DFT results

With DFT (PBEsol), we obtain for BaO (P63/mmc) a V/N of 24 Å3/atom.
Calculations on Cl6 Mo1 Na1 (R-3, #148) (+2% strain applied along the [0001] axis) with DFT (r2SCAN) yield a V/N of 26 Å3/atom.
With r2SCAN+SOC, we obtain for Ag1 Ir7 (P4/mmm, #123) a V/N of 15 Å3/atom.
Calculations on Ba2Cd2Au4LiZn (C222) with DFT (r2SCAN) yield a V/N of 25 Å3/atom.
With SevenNet-0 (machine-learned potential), we obtain for Au1 F6 Ta1 (P4_2/mcm, #132) a V/N of 15 Å3/atom.
Calculations on Pb1 S1 Se1 Sn1 (R-3m, #166) ((0001) biaxial strain, ε = -2%) with r2SCAN+rVV10 yield a V/N of 26 Å3/atom.
With DFT-LDA, we obtain for Sn2Te3 (R-3m) a V/N of 30 Å3/atom.
With DFT (r2SCAN), we obtain for Ag1 Al7 (Cmmm, #65) a V/N of 16 Å3/atom.
Calculations on As2 Cu1 Ga3 Se2 (P-4m2, #115) with DFT (r2SCAN) yield a V/N of 22 Å3/atom.
Calculations on Ni3InSi2 (P6/mmm) with MACE-MPA-0 (machine-learned potential) yield a V/N of 14 Å3/atom.
Calculations on Al3 Co1 Pt2 (P4/mmm, #123) (-1.5% strain applied along the [110] axis) with PET-OMAD-S (machine-learned potential) yield a V/N of 13 Å3/atom.
Calculations on Cd1 Pb4 Se2 Te3 (C2/m, #12) with DFT-LDA yield a V/N of 29 Å3/atom.
Calculations on Pt5 Rh1 (Cmmm, #65) with DFT (PBEsol) yield a V/N of 15 Å3/atom.
With DFT (r2SCAN), we obtain for Al1 As4 Ga2 In1 (Pmm2, #25) a V/N of 24 Å3/atom.
Calculations on cubic sodium selenoantimonate with hybrid DFT (HSE06) yield a V/N of 26 Å3/atom. In the lab, Na3SbSe4 (I-43m) shows a volume of 26.38 Å³/atom (diffraction).
With hybrid DFT (HSE06), we obtain for Co6 Hf1 Sn3 Zr2 (Immm, #71) a V/N of 16 Å3/atom.
Calculations on SrMg2La (P4/mmm) with MACE-MPA-0 (machine-learned potential) yield a V/N of 34 Å3/atom.
With AM05, we obtain for Ag1 F6 Ga1 Sn1 (P312, #149) (P = 20 GPa) a V/N of 12 Å3/atom.
With r2SCAN+rVV10, we obtain for 2H-WTe2 (P63/mmc) (+1.6% uniaxial strain along [0001]) a V/N of 26 Å3/atom.
With AM05, we obtain for Al1 Cu1 Ru2 (P4/mmm, #123) a V/N of 13 Å3/atom.
Calculations on Al2 Cu1 Rh3 (P4/mmm, #123) with HSEsol+SOC yield a V/N of 13 Å3/atom.
With PET-MAD-S 1.6 (machine-learned potential), we obtain for Ta2WCN2 (Amm2) a V/N of 11 Å3/atom.
With DFT (r2SCAN), we obtain for Bi1 S4 Sc2 (C2/m, #12) a V/N of 24 Å3/atom.
Calculations on Ti3Ir2PdGaAl2 (Amm2) with DFT (r2SCAN) yield a V/N of 15 Å3/atom.